{"formula": "CsGaInO4Rb", "sg": "I-4, #82", "case": "at a pressure of 6 GPa", "xc": "HSE", "calculated VBM–CBM gap [eV]": 4.15}
{"formula": "rock-salt CdS", "sg": "Fm-3m, #225", "case": "(001) biaxial strain, ε = -1%", "xc": "HSE", "calculated VBM–CBM gap [eV]": 0.89, "measured": "unstrained CdS (wurtzite, P63mc): band gap = 2.5 eV"}
{"formula": "Al5PAs2Sb2", "sg": "Imm2", "xc": "optB86b-vdW", "calculated VBM–CBM gap [eV]": 0.95}
{"formula": "Al2AsSb", "sg": "I-42d", "case": "+1.2% biaxial strain in the (001) plane", "xc": "mTASK", "calculated VBM–CBM gap [eV]": 2.25}
{"formula": "ordered SnS0.4Te0.6", "sg": "C2/m, #12", "case": "using the Ge5S2Te3 cell parameters", "xc": "PBEsol+SOC", "calculated VBM–CBM gap [eV]": 0.00}
{"formula": "OSe2VY", "sg": "C2/m, #12", "case": "at a pressure of 2.5 GPa", "xc": "HSE", "remark": "doubtful", "calculated VBM–CBM gap [eV]": 0.39}
{"formula": "GaInO7Zn4", "sg": "P6_3/mmc, #194", "case": "under uniaxial strain of +1% in the [1-100] direction", "xc": "RS-DDH", "calculated VBM–CBM gap [eV]": 3.39, "measured": "GaInO7Zn4 (amorphous): optical gap = 2.85 eV (298 K, nominal target composition, film Zn content differs, Tauc plot)"}
{"formula": "Ag2FeBr4", "sg": "Cmmm", "xc": "r²SCAN-L", "calculated VBM–CBM gap [eV]": 0.15}
{"formula": "tetragonal LaO4V", "xc": "AM05", "calculated VBM–CBM gap [eV]": 3.03, "measured": "LaO4V (monoclinic monazite, P21/c): band gap = 3.5 eV (powder)"}
{"formula": "NaInCl4", "sg": "I-4", "xc": "r²SCAN", "calculated VBM–CBM gap [eV]": 4.30}
{"formula": "Al4As2InP3", "sg": "Imm2, #44", "case": "(001) biaxial strain, ε = -2.4%", "xc": "rSCAN", "calculated VBM–CBM gap [eV]": 1.62}
{"formula": "Ge2InNbO8", "sg": "I-4m2, #119", "xc": "HSE", "calculated VBM–CBM gap [eV]": 4.68}
{"formula": "Cd3HgSe4", "sg": "R3m", "case": "on the lattice of Cd3HgS4", "xc": "HSE", "calculated VBM–CBM gap [eV]": 1.15}
{"formula": "AgLuPd2", "sg": "P4/mmm, #123", "case": "using the ScPd2Ag cell parameters", "xc": "HISS", "calculated VBM–CBM gap [eV]": 0.00}
{"formula": "AuPtRuV", "sg": "Pmmm, #47", "case": "(100) in-plane biaxial strain of +3%, no out-of-plane cell relaxation", "xc": "SOGGA", "calculated VBM–CBM gap [eV]": 0.00}
{"formula": "CaNi2PtAl2", "sg": "Cmmm", "xc": "HSE", "calculated VBM–CBM gap [eV]": 0.00}
{"formula": "EuGaSiZn2", "sg": "I4mm, #107", "xc": "HSE", "calculated VBM–CBM gap [eV]": 0.00}
{"formula": "AlO6PbSrTa", "sg": "F-43m, #216", "xc": "HSE", "calculated VBM–CBM gap [eV]": 4.66}
{"formula": "LuMg2Zn4", "sg": "I4/mmm, #139", "xc": "HSEsol+SOC", "calculated VBM–CBM gap [eV]": 0.00}
{"formula": "C5MoNb2W2", "sg": "P3m1, #156", "xc": "WC", "calculated VBM–CBM gap [eV]": 0.00}
{"formula": "MnPtSe4", "sg": "P-1, #2", "xc": "LDA", "calculated VBM–CBM gap [eV]": 0.00}
{"formula": "TaTe4", "sg": "P4/mcc, #124", "case": "shear strain of +1.12% between the [110] and [001] directions", "xc": "HSE", "calculated VBM–CBM gap [eV]": 0.00, "measured": "unstrained TaTe4 (P4/mcc): band gap = 0 eV (metallic, no gap)"}
{"formula": "AgAlO2", "sg": "P6_3/mmc, #194", "case": "[0001] axis strained by +3%, remaining dimensions unchanged", "xc": "WC", "calculated VBM–CBM gap [eV]": 1.19, "measured": "unstrained AgAlO2 (β, cristobalite type): band gap = 2.83 eV"}
{"formula": "Ge2La2ScZr", "sg": "Immm, #71", "case": "at a pressure of 8 GPa", "xc": "HSE", "calculated VBM–CBM gap [eV]": 0.00}
{"formula": "MoZr4", "sg": "I4/m, #87", "case": "using the Ti4Mo cell parameters", "xc": "HSE", "calculated VBM–CBM gap [eV]": 0.00}
{"formula": "Ge2C3", "sg": "C2/m", "xc": "LC-ωPBE", "calculated VBM–CBM gap [eV]": 6.65}
{"formula": "K2NbO6Ti", "sg": "Fm-3m, #225", "xc": "GGA-PBEsol", "calculated VBM–CBM gap [eV]": 0.00}
{"formula": "AlMo2W", "sg": "P4/mmm, #123", "case": "using the Ti2WAl cell parameters", "xc": "LDA (VWN)", "calculated VBM–CBM gap [eV]": 0.00}
{"formula": "AlBN2", "sg": "P-4m2", "case": "-1% biaxial strain in the (001) plane", "xc": "DD-r²SCANH", "calculated VBM–CBM gap [eV]": 4.64}
{"formula": "O6Sc3Y", "sg": "R-3, #148", "xc": "DD-RSH-CAM", "calculated VBM–CBM gap [eV]": 7.40}
{"formula": "FrH2Pt", "sg": "Cmcm, #63", "xc": "HISS", "calculated VBM–CBM gap [eV]": 0.00}
{"formula": "PdPtTi2", "sg": "Cmmm, #65", "xc": "HISS", "calculated VBM–CBM gap [eV]": 0.00}